First-principles data

formula & symmetry & system & theory & remark & result & experiment \\
\hline
La$_{2}$Rh$_{4}$NiPdB$_{2}$ & I4/mmm & - & GGA-PBEsol & - & density of states within about 0.4 eV of the Fermi level 0.226 states/eV per atom; shear modulus (Hill average) 59.98 GPa; Young's modulus (Hill average) 161.6 GPa; highest zone-centre vibration of the computed cell 602.4 cm⁻¹; energy of mixing from LaRh2NiB and LaRh2PdB in the P4/mmm structure -0.309 meV/atom; Poisson's ratio (Hill average) 0.347 & - \\
HfV3P2 & I4mm & -0.75% biaxial strain in the (110) plane & HSE06 & - & theoretical band gap 0.0 eV & - \\
A15 Mo$_{3}$Ge & - & - & HSE06 & doubtful: it includes the strain energy of another functional's geometry & energy of formation -0.2 eV/atom & formation enthalpy = -21 kJ/mol, or -0.0544 eV/atom \\
CsNaPH & P3m1 & pressure: 1 GPa & GW (G0W0 from HSE06) & - & theoretical smallest direct gap 3.082 eV & - \\
KNi$_{2}$Se$_{2}$ & I4/mmm & pressure: 12 GPa & rev-vdW-DF2 & - & volume 17 Å³/atom & KNi2Se2 (I4/mmm) at ambient pressure: volume = 20.49 Å³/atom (diffraction) \\
Pt$_{7}$Ni & Fm-3m & - & WC & - & theoretical band gap 0.0 eV & - \\
Zr$_{4}$C$_{2}$SbP & P-6m2 & - & HSE06 & - & energy of formation -1.1 eV/atom & - \\
silicon phosphide & R-3m & - & SCAN+rVV10 & - & volume 20 Å³/atom & SiP (Cmc21): volume = 20.64 Å³/atom (293 K, diffraction) \\
germanium monoselenide & R-3m & - & HSE06 & - & theoretical smallest direct gap 0.403 eV & GeSe (Pnma): smallest direct gap = 1.15 eV (single crystal, room-temperature absorption) \\
ZrAuAl & F-43m & - & GGA-PBEsol & - & Poisson's ratio (Hill average) 0.305; longitudinal speed of sound in a polycrystal 4.892 km/s; transverse speed of sound in a polycrystal 2.592 km/s; elastic Debye temperature 316.0 K & - \\
TiIn$_{4}$N$_{5}$ & I-4m2 & - & PET-MAD-S 1.6 (machine-learned potential) & - & shear modulus (Hill average) 58.48 GPa; Young's modulus (Hill average) 154.6 GPa; elastic constant C11 239.6 GPa; elastic constant C12 76.56 GPa; elastic constant C13 119.6 GPa; elastic constant C33 190.4 GPa & - \\
RbKCd2Cl4Br2 & I4/mmm & - & GGA-PBEsol & - & hole mass (harmonic mean over directions) 0.492 m_e; shear modulus (Hill average) 13.63 GPa; Young's modulus (Hill average) 35.98 GPa; highest zone-centre vibration of the computed cell 270.3 cm⁻¹; Poisson's ratio (Hill average) 0.319; longitudinal speed of sound in a polycrystal 3.715 km/s & - \\
Ca$_{3}$SSe$_{2}$ & P-3m1 & pressure: 2 GPa & GGA-PBEsol & - & volume 24 Å³/atom & - \\
ZrMoSe3Te & P3m1 & at 4 GPa & r2SCAN+rVV10 & without LO-TO splitting & top optical phonon 339 cm-1 & - \\
Hf$_{2}$TaIr & P4/mmm & - & GGA-PBEsol & - & resistivity times mean free path, ρλ (in the basal plane) 8.048 10⁻¹⁶ Ω m²; resistivity times mean free path, ρλ (along c) 17.13 10⁻¹⁶ Ω m² & - \\
Au$_{2}$HgSiSe$_{4}$ & I-42m & - & HISS & - & mean electron mass 0.06 m_e & - \\
CoPdNi$_{4}$ & P3m1 & - & HSE06 & - & energy of formation -0.1 eV/atom & - \\
RbKSb2S4 & C2 & - & GGA-PBEsol & - & volume 30 Å³/atom & - \\
WMo3Se4Te4 & P3m1 & +1.12% shear strain between [1-100] and [11-20] & rVV10 & - & theoretical smallest direct gap 0.443 eV & - \\
CeZrPd$_{2}$Sb$_{2}$ & C2/m & uniaxially strained by +1.5% along [11-20] & r²SCAN & - & net moment 0.0 μB/atom & - \\
Sr$_{2}$CdO$_{3}$ & I4/mmm & pressure: 16 GPa & r²SCAN & without LO-TO splitting & top optical phonon 546 cm-1 & - \\
Rb$_{2}$AuBr & R-3m & - & LDA & - & energy of formation -1.0 eV/atom & - \\
IrSnSe & P2$_{1}$/c & - & BLYP & doubtful: it includes the strain energy of another functional's geometry & energy of formation -0.2 eV/atom & - \\
Hf$_{5}$TiS$_{6}$ & P-62m & - & GGA-PBEsol & without LO-TO splitting & top optical phonon 366 cm-1 & - \\